1. perovskite holmium cobaltite: PBE+D3 a 5.466 Å, b lattice parameter 7.330 Å, c 5.085 Å; vs observed: a = 5.416, b = 7.375, c = 5.144 Å (diffraction, on the paper's own axes)
2. pseudo-hollandite Cr5TlSe8: revTPSS m_spin(Cr) 2.69 Bohr magnetons
3. FeB-type manganese monoboride: PBEsol a 5.360 Å, b lattice parameter 2.961 Å, c 4.067 Å; vs observed: a = 5.58, b = 2.98, c = 4.15 Å (room-temperature XRD, on the paper's own axes)
4. Rh3Ce (Pm-3m, cubic): revPBE a 4.080 Å; vs observed: a = 4.02 Å (Cu3Au type)
5. B1 magnesium sulphide: r²SCAN, at 300 K with vibrations volume per atom 17.9 Å³/atom; vs observed: volume = 17.61 Å³/atom (diffraction)
6. Ti4Ni2O (Fd-3m): r2SCAN bulk modulus B_0 170 GPa
7. NaAsS2 (P2_1/c, monoclinic): BEEF-vdW volume per atom 24.9 Å³/atom; vs observed: volume = 23.13 Å³/atom (diffraction)
8. monoclinic CuO (C2/c): SCAN m_spin(Cu) 0.62 Bohr magnetons; vs observed: ordered moment = 0.64 μB (for Cu)
9. NaSc(SeO3)2 (Pnma): r²SCANh computed minimum direct band gap 5.25 eV; vs observed: optical gap = 5.5 eV (298 K, UV-vis diffuse reflectance)
10. orthorhombic palladium diselenide, at the r2SCAN geometry: DD-RSH-CAM with spin-orbit coupling computed minimum direct band gap 1.59 eV
11. hexagonal Laves phase zirconium dialuminide: HSE06 a 5.278 Å, c 8.724 Å; vs observed: a = 5.282, c = 8.748 Å (Zn2Mg type)
12. Ag2KPS4 (I-42m, tetragonal), at the r2SCAN geometry: CAM-B3LYP computed band gap E_g 5.06 eV; vs observed: band gap = 2.92 eV (powder, optical absorption edge)
13. orthorhombic yttrium trifluoride (Pnma, orthorhombic): RPBE a 6.180 Å, b lattice parameter 7.061 Å, c 5.061 Å; vs observed: a = 6.354, b = 6.854, c = 4.395 Å (diffraction, on the paper's own axes)
14. LaPO4 (P21/c): RPBE, Reuss's bound, as under hydrostatic pressure bulk modulus B_0 80 GPa; vs observed: bulk modulus = 117 GPa (polycrystal)
15. argyrodite-type Ag7AsS6: vdW-DF-cx a 10.368 Å; vs observed: a = 10.475 Å (diffraction)
16. langasite-type catangasite: PBE0 rigidity modulus μ of the isotropic aggregate 36.1 GPa, effective isotropic Young modulus Y 97.7 GPa, effective isotropic Poisson ratio 0.351, elastic constant C11 157 GPa, elastic constant C12 74.1 GPa, elastic constant C13 77.6 GPa; vs observed: C11 = 159.8 GPa (4.2 K, ultrasonic pulse-echo), C12 = 74.6 GPa (296 K, at constant electric field), C13 = 85.5 GPa (impedance and pulse-echo)
17. tin tetrafluoride (SnF4) (I4/mmm, tetragonal): revPBE (remark: it relaxed far from the starting structure) E_f -2.27 eV atom⁻¹; vs observed: formation enthalpy = -1188 kJ/mol (298.15 K)
18. InPS4 (I-4, tetragonal): r²SCANh computed minimum direct band gap 3.63 eV; vs observed: band gap = 3.44 eV
19. Na2Ga2GeS6 (Fdd2), on the r2SCAN structure: evGW0 computed band gap E_g 4.78 eV; vs observed: band gap = 3.1 eV
20. antimony telluroiodide (SbTeI) (C2/m, monoclinic): BLYP (remark: it relaxed far from the starting structure) volume per atom 71.8 Å³/atom; vs observed: volume = 34.63 Å³/atom (diffraction)
21. half-Heusler yttrium platinum antimonide: LAK a 6.666 Å; vs observed: a = 6.538 Å (MgAgAs type)
22. spinel LiTi2O4 (Fd-3m): PBEsol a 8.350 Å; vs observed: a = 8.403 Å (normal spinel, powder x-ray diffraction)
23. NbCuK2S4 (Fddd, orthorhombic): HSE06 volume per atom 27.3 Å³/atom; vs observed: volume = 26.50 Å³/atom (diffraction)
24. uranium trisilicide (USi3) (Pm-3m, cubic): rev-vdW-DF2 m_spin(U) 0.00 Bohr magnetons